Calculated properties

ordered Cd0.25Mg0.75S0.625Te0.375 [P3m1], biaxially strained by -1% in the (0001) plane / GGA-PBEsol / atomic volume 26.4 Å³ per atom
SbGaN2 [P3m1], 3 GPa / GGA-PBEsol / atomic volume 14.8 Å³ per atom
ordered LiBa0.5Sr0.25Ca0.25P [C2/m], ε_[100] = +0.75%, uniaxial / r²SCAN / atomic volume 23.1 Å³ per atom
IrCuCs2Br6 [Fm-3m] / r²SCAN / atomic volume 28.8 Å³ per atom
NO2 [P-1], 3 GPa / PET-MAD-S 1.6+D3(BJ) (machine-learned potential) / atomic volume 11.0 Å³ per atom [expt.: NO2 (P21/c) at ambient pressure: volume 13.54 Å³/atom (228 K, diffraction)]
C30H36Br2N2O4 [P-1] / HSE06+D3 / atomic volume 9.4 Å³ per atom [expt.: volume 9.52 Å³/atom (153 K, diffraction)]
Y5Sc3As2P6 [R-3m] / GGA-PBEsol / atomic volume 21.0 Å³ per atom
K9NTe3 [Pm-3m] / PBE0-1/3 / atomic volume 36.8 Å³ per atom
Si5CSn4 [R3m], biaxially strained by +1% in the (11-20) plane / GGA-PBEsol / atomic volume 23.6 Å³ per atom
RhRuTiB [F-43m] / PET-OMat-S (machine-learned potential) / atomic volume 12.3 Å³ per atom
Zn2Cd4MgTe7 [Imm2], ε_[100] = +2%, uniaxial / GGA-PBEsol / atomic volume 32.5 Å³ per atom
Ga6PtCa [P4/mmm], biaxially strained by -1% in the (001) plane / r²SCAN / atomic volume 18.7 Å³ per atom
ZrSn2S3Se3 [Cm] / MACE-MPA-0+D3(BJ) (machine-learned potential) / atomic volume 23.5 Å³ per atom
Hf4Se5S3 [Pm] / rVV10 / atomic volume 25.0 Å³ per atom
GaB4As3PSb [P1] / r²SCAN / atomic volume 15.6 Å³ per atom
stillwellite-type CaBPO5 / SevenNet-l3i5 (machine-learned potential) / atomic volume 11.0 Å³ per atom [expt.: volume 10.65 Å³/atom (diffraction)]